Task: estimate the GW (G0W0 from PBE) result for anatase HfO2 (#141).
Answer: computed electronic band gap 6.28 eV
Measurements on HfO2 (amorphous) find a band gap of 5.7 eV (electron energy loss spectroscopy).

Q: What does GGA-PBEsol give for PbZrO3 (P4mm) (+3.6% biaxial strain in the (100) plane, other dimensions held)?
A: The computed electronic band gap is 2.04 eV.

Q: What does HSE06@PBE give for HfSn3O8 (#65) (at a pressure of 1.5 GPa)?
A: The computed electronic band gap is 2.51 eV.

Task: estimate the GGA-PBEsol result for Mn2SeTe (#21).
Answer: computed electronic band gap 0.83 eV
Experimentally, Mn2SeTe (alloy, P63mc) has a band gap of 2.7 eV (film, UV-visible optical transmission).

Task: estimate the revTPSS result for Rb4CuPBr3 (#187) (at a pressure of 2 GPa).
Answer: computed electronic band gap 0.00 eV

Task: estimate the HSE06@PBE result for an isolated sheet of InSe.
Answer: computed electronic band gap 2.01 eV

Q: What does PBE0@PBE give for SnGeSi2S8 (#143)?
A: The computed electronic band gap is 2.56 eV.

Task: estimate the GGA-PBEsol result for HfTi2MoN4 (#123).
Answer: computed electronic band gap 0.00 eV

Task: estimate the HSEsol result for SnSiO4 (Cmmm) (-1.2% biaxial strain in the (010) plane).
Answer: computed electronic band gap 4.30 eV

Q: What does LDA give for Ti2HfMoC4 (#12) (+2.4% uniaxial strain parallel to [010])?
A: The computed electronic band gap is 0.00 eV.

Q: What does GGA-PBEsol give for Ru2N (#166) ([0001]–[1-100] shear strain: +5.4%)?
A: The computed electronic band gap is 0.00 eV.

Task: estimate the r²SCAN result for RbCa4AsO3 (P-6m2) (+0.8% uniaxial strain along [0001]).
Answer: computed electronic band gap 1.69 eV

Q: What does GW (G0W0 from PBE) give for GaAlN2 (#166)?
A: The computed electronic band gap is 3.67 eV.

Q: What does GGA-PBEsol give for In5GaAsP2Sb3 (#6)?
A: The computed electronic band gap is 0.00 eV.

Q: What does GGA-PBEsol give for elpasolite Cs2AgBiBr6 (uniaxially strained by -2.25% along [111], zero transverse strain)?
A: The computed electronic band gap is 1.03 eV.
When unstrained Cs2AgBiBr6 (double perovskite, Fm-3m) is measured, the band gap is 1.9 eV.

Task: estimate the GGA-PBE result for Ga3AlN4 (#215) (under biaxial strain of +3% in the (110) plane).
Answer: computed electronic band gap 1.52 eV
Experimentally, Ga3AlN4 (alloy, P63mc) has a band gap of 3.95 eV (film, 106 nm, 300 K, spectroscopic ellipsometry).

Q: What does HSE06 give for an isolated sheet of ZrTiSn2S8?
A: The computed electronic band gap is 1.69 eV.

Q: What does PBE+D3(BJ) give for In2SbP (#99)?
A: The computed electronic band gap is 0.00 eV.

Task: estimate the r²SCAN result for Ga4N3Sb (Amm2).
Answer: computed electronic band gap 0.00 eV

Q: What does HSE06@PBE give for beta-BiI (+2.25% uniaxial strain parallel to [100])?
A: The computed electronic band gap is 1.10 eV.
As measured, BiI (C2/m) has a band gap of 0.12 eV (at 316 K, by angle-resolved photoemission, on a single crystal).

Task: estimate the HSE06@PBE result for cristobalite-type BPO4 (I-4).
Answer: computed electronic band gap 9.26 eV

Task: estimate the HSE06 result for ScAl2BN4 (#156).
Answer: computed electronic band gap 3.54 eV

Task: estimate the LDA result for Li3SbO4 (P-43m).
Answer: computed electronic band gap 3.42 eV

Task: estimate the revPBE result for HfZr3O8 (#123) (at a pressure of 2.5 GPa).
Answer: computed electronic band gap 3.42 eV

Task: estimate the HSE06@PBE result for Al6PAs5 (#156).
Answer: computed electronic band gap 2.31 eV

Q: What does MS2 give for PbSnBi2 (P3m1) (+0.75% biaxial strain in the (0001) plane)?
A: The computed electronic band gap is 0.00 eV.

Q: What does WC give for TlInSSe (#123) (at a pressure of 1 GPa)?
A: The computed electronic band gap is 0.00 eV.

Q: What does revTPSS give for AgNO3 (#160)?
A: The computed electronic band gap is 1.69 eV.

Q: What does GGA-PBE give for β-tridymite SiO2 (P63/mmc) (at 4 GPa)?
A: The computed electronic band gap is 5.47 eV.
Measurements on SiO2 (α-quartz, P3121) at ambient pressure find a band gap of 8.9 eV.

Q: What does HSE06 give for InGaTe2 (#187)?
A: The computed electronic band gap is 0.72 eV.

Q: What does AM05 give for ε-Fe3N?
A: The computed electronic band gap is 0.00 eV.

Q: What does GGA-PBE give for InAlC (F-43m)?
A: The computed electronic band gap is 0.00 eV.